1. Fe2P2O7 (C2/m), +1% uniaxial strain along [010]: PBEsol+DMFT (remark: doubtful: this method may have relaxed the cell to another structure than the given one) computed band gap 4.5 eV
2. cadmium gallate spinel, external pressure of 4 GPa: MN12-SX computed band gap 3.6 eV; vs observed: CdGa2O4 (Fd-3m) at ambient pressure: band gap 3.5 eV (powder, diffuse reflectance)
3. tantalum hemicarbide (I4/mcm), at the lattice parameters of Ta₂B: HSE06 computed band gap 0.0 eV; vs observed: unstrained Ta2C (hexagonal): band gap 0 eV (metallic, no gap)
4. In4AlP4Sb (Imm2): HSE06 computed band gap 1.0 eV
5. PdPtRh₆ (Cmmm): HSE06 computed band gap 0.0 eV
6. Ni₄S (P4̄2₁c): HSE06 computed band gap 0.0 eV
7. Pb₂Se₃SiTe (P2₁/m): rSCAN computed band gap 1.2 eV
8. PbMgS2 (P3m1): rev-vdW-DF2 computed band gap 1.1 eV
9. Ag2ZnGeSe2Te2 (C2), on the lattice of Ag2ZnSiSe2Te2: PBEsol computed band gap 0.0 eV
10. NbRu₃Ta₂ (P4/mmm), external pressure of 20 GPa: SCAN computed band gap 0.0 eV
11. A15 Cr₃Rh (Pm3̄n), -1% isotropic strain within the (001) plane: HSE06 computed band gap 0.0 eV; vs observed: unstrained Cr3Rh (A15, Pm-3n): band gap 0 eV (a metal, no gap)
12. Ge₂Ir₂Y (P4/nmm): vdW-DF-cx computed band gap 0.0 eV
13. Be4RuGe (F-43m): LDA computed band gap 0.0 eV
14. RbMnBi (P4/nmm): BEEF-vdW computed band gap 0.4 eV
15. IrRuSc₄ (I422), external pressure of 4 GPa: PBEsol computed band gap 0.0 eV
16. AuCoGeMn (F4̄3m), at the lattice parameters of MnRhCoGe: LDA computed band gap 0.0 eV
17. C5H7Cl2N5 (Pnma): LDA computed band gap 2.7 eV
18. Pb4STe3 (R-3m), +3% biaxial strain in the (0001) plane, other dimensions held: WC computed band gap 0.5 eV
19. Ni2In-type Mn₂Sn, spin-polarized, FM: r2SCAN computed band gap 0.0 eV
20. Hg2CdSeTe2 (P3m1), on the lattice of Hg2ZnSeTe2: PBE0 computed band gap 0.8 eV
21. chalcopyrite zinc germanium arsenide (I4̄2d): LDA computed band gap 0.2 eV; vs observed: band gap 1.15 eV (chalcopyrite, 300 K)
22. Ni2CoCuIn2 (P3m1): PBEsol computed band gap 0.0 eV
23. W2Zr3N5 (P-6m2): TM computed band gap 0.0 eV
24. Ga₂Mg₂Sn₃ (P1̄), at the lattice parameters of In₂Ga₂Sn₃: PBEsol computed band gap 0.0 eV